According to B3LYP, otavite (CdCO3) in R-3c has a lattice constant a of 4.979 Å and a lattice constant c of 16.665 Å. In the lab, it shows a = 4.92, c = 16.296 Å (X-ray powder diffraction).